Calculated properties

LDA gives the point defect Sc_In^0 in monoclinic scandium indium nitride (Sc2InN3) (C2/m) (24-atom host supercell) a computed maximum gap around the Fermi energy of 0.787 eV and a computed HOMO-LUMO gap of 0.787 eV.
Experiment gives Sn2SiS4 (P21/c) a band gap of 2.0 eV (monoclinic). rev-vdW-DF2 predicts that monoclinic Sn2SiS4 (P21/c) has a computed maximum gap around the Fermi energy of 1.816 eV and a computed HOMO-LUMO gap of 1.816 eV.
HSE06@PBE predicts that hexagonal ordered InGa0.5Al0.5O3 (P-6m2) has a computed maximum gap around the Fermi energy of 3.197 eV and a computed HOMO-LUMO gap of 3.197 eV.
Measurements on InGaP2 (alloy, F-43m) find a band gap of 1.9 eV (295 K). PBE gives InGaP2 (P3m1) a computed maximum gap around the Fermi energy of 0.910 eV and a computed HOMO-LUMO gap of 0.910 eV.
PBE+D3(BJ) predicts that rhombohedral Ga7P4As3 (R3) has a computed maximum gap around the Fermi energy of 1.276 eV and a computed HOMO-LUMO gap of 1.276 eV.
As measured, undoped Si3N4 (P31c) has an optical gap of 5.6 eV (powder, diffuse reflectance edge). HSE06 predicts that the point defect V_N^0 (site 3 of 4) in alpha-silicon nitride (28-atom host supercell) has a computed maximum gap around the Fermi energy of 2.228 eV and a computed HOMO-LUMO gap of 0.000 eV.
PBE gives the point defect As_Ge in trigonal ordered Ge0.25Si0.75 (P3m1) (doped with 5.56% arsenic) a computed maximum gap around the Fermi energy of 0.330 eV and a computed HOMO-LUMO gap of 0.000 eV.
PBEsol gives monoclinic ordered AlP0.75As0.25 (Pm) a computed maximum gap around the Fermi energy of 1.620 eV and a computed HOMO-LUMO gap of 1.620 eV.
PBEsol predicts that Se substituting for N (site 4 of 6) in InAl2N3 (P3m1) (1 in 18) has a computed maximum gap around the Fermi energy of 0.269 eV and a computed HOMO-LUMO gap of 0.000 eV.
revPBE predicts that the point defect V_Al^0 in orthorhombic indium aluminum phosphide (InAl2P3) (Imm2) (30-atom host supercell) has a computed maximum gap around the Fermi energy of 1.513 eV and a computed HOMO-LUMO gap of 0.000 eV.
Experimentally, AlP (F-43m) has a band gap of 2.45 eV (300 K, indirect). PBEsol gives zinc-blende AlP (F-43m) a computed maximum gap around the Fermi energy of 1.450 eV and a computed HOMO-LUMO gap of 1.450 eV.
PBE+D3 predicts that the point defect S_Se^0 in rhombohedral ordered GaTe0.25Se0.25S0.5 (R3m) (32-atom host supercell) has a computed maximum gap around the Fermi energy of 0.299 eV and a computed HOMO-LUMO gap of 0.299 eV.
Experiment gives HgS (P3221) a band gap of 2.0 eV (hexagonal, 300 K). r²SCAN+D3(BJ) predicts that cinnabar (HgS) (P3221) has a computed maximum gap around the Fermi energy of 1.686 eV and a computed HOMO-LUMO gap of 1.686 eV.
WC gives the point defect In_Sn in trigonal SnGe2Se2Te (P3m1) (site fraction 1/4) a computed maximum gap around the Fermi energy of 0.224 eV and a computed HOMO-LUMO gap of 0.000 eV.
PBEsol predicts that the point defect F_O (next to 5 Li and 1 Mo) in monoclinic Li6GeMoO8 (P2) (doped with 12.5% fluorine) has a computed maximum gap around the Fermi energy of 1.480 eV and a computed HOMO-LUMO gap of 0.553 eV.
PBEsol predicts that the point defect V_P^0 in rhombohedral ordered AlP0.5As0.5 (R3m) (52-atom host supercell) has a computed maximum gap around the Fermi energy of 0.855 eV and a computed HOMO-LUMO gap of 0.000 eV.
When undoped CrVO4 (orthorhombic CrVO4-type (phase III), Cmcm) is measured, the band gap is 2.62 eV (powder, 300 K, optical absorption). PBE predicts that the point defect Mo_V in orthorhombic chromium vanadate (Cmcm) (doped with 25% molybdenum) has a computed maximum gap around the Fermi energy of 0.507 eV and a computed HOMO-LUMO gap of 0.000 eV.
r²SCAN+rVV10 gives WMo3S4Te4 (Pm) a computed maximum gap around the Fermi energy of 0.681 eV and a computed HOMO-LUMO gap of 0.681 eV.
SCAN gives a neutral Se vacancy (site 1 of 3) in a sheet of HfSSe (27-atom cell) (remark: doubtful: the moment doesn't fit the electron count, so bands are partly filled on this k-mesh) a computed maximum gap around the Fermi energy of 1.210 eV and a computed HOMO-LUMO gap of 0.000 eV.
HSE06 predicts that the point defect V_Si^0 (site 1 of 2) in monoclinic ordered Ge1.5Si1.5N4 (C2) (28-atom host supercell) has a computed maximum gap around the Fermi energy of 1.734 eV, a computed HOMO-LUMO gap of 1.514 eV, a net spin magnetization integrated over the cell of 4 Bohr magnetons and a max. atomic spin moment ms of 0.546 Bohr magnetons.
PBEsol predicts that rhombohedral strontium hafnium oxide (Sr2Hf7O16) (R-3) has a computed maximum gap around the Fermi energy of 4.315 eV and a computed HOMO-LUMO gap of 4.315 eV.
PBE+D3(BJ) gives trigonal ordered CuIn0.5Ga0.5O2 (P-3m1) a computed maximum gap around the Fermi energy of 0.448 eV and a computed HOMO-LUMO gap of 0.448 eV.
PBE predicts that the point defect Cu_Pb (site 3 of 3) in trigonal Pb6S5Se (P-3m1) (doped with 16.7% copper) has a computed maximum gap around the Fermi energy of 0.693 eV and a computed HOMO-LUMO gap of 0.000 eV.
When undoped Bi4Si3O12 (I-43d) is measured, the optical gap is 4.35 eV (single crystal, transmission cut-off wavelength). PBEsol predicts that the point defect Si_Bi^0 in eulytine (bismuth orthosilicate) (38-atom host supercell) has a computed maximum gap around the Fermi energy of 1.649 eV and a computed HOMO-LUMO gap of 1.649 eV.
PBE+D3(BJ) gives the point defect Bi_Mg in monoclinic ordered Mg0.5Zn0.5Cl2 (C2/m) (biaxial strain: +1.6%, strain plane: (100) ({0001} in the hexagonal basis), doping level: 1 in 6) a computed maximum gap around the Fermi energy of 3.131 eV and a computed HOMO-LUMO gap of 0.703 eV.
r2SCAN gives the point defect Y_In^0 (site 1 of 2) in trigonal Y3ScIn4Al4N12 (P3m1) (24-atom host supercell) a computed maximum gap around the Fermi energy of 1.830 eV and a computed HOMO-LUMO gap of 1.830 eV.
HSE06 gives a two-dimensional structure of Sc2Ge2S5 a computed maximum gap around the Fermi energy of 1.524 eV and a computed HOMO-LUMO gap of 1.524 eV.
When Mg0.25Zn0.75O (alloy, wurtzite, P63mc) is measured, the band gap is 3.8 eV (film, 300 K, optical absorption). PBEsol predicts that the point defect N_O (site 4 of 4) in trigonal ordered Mg0.25Zn0.75O (P3m1) (doped with 6.25% nitrogen) has a computed maximum gap around the Fermi energy of 1.010 eV and a computed HOMO-LUMO gap of 0.000 eV.
PBEsol gives CaFCl (P63/mmc) a computed maximum gap around the Fermi energy of 5.455 eV and a computed HOMO-LUMO gap of 5.455 eV.
LDA gives monoclinic ordered MoSe1.25S0.75 (Cm) a computed maximum gap around the Fermi energy of 0.768 eV and a computed HOMO-LUMO gap of 0.768 eV.
mBJ gives the point defect As_Se in orthorhombic ordered Cd0.75Zn0.25Te0.5Se0.5 (Cmm2) (doped with 25% arsenic) a computed maximum gap around the Fermi energy of 1.513 eV and a computed HOMO-LUMO gap of 0.000 eV.
HSE06 predicts that Al3PAsSb (Cm) has a computed maximum gap around the Fermi energy of 1.499 eV and a computed HOMO-LUMO gap of 1.499 eV.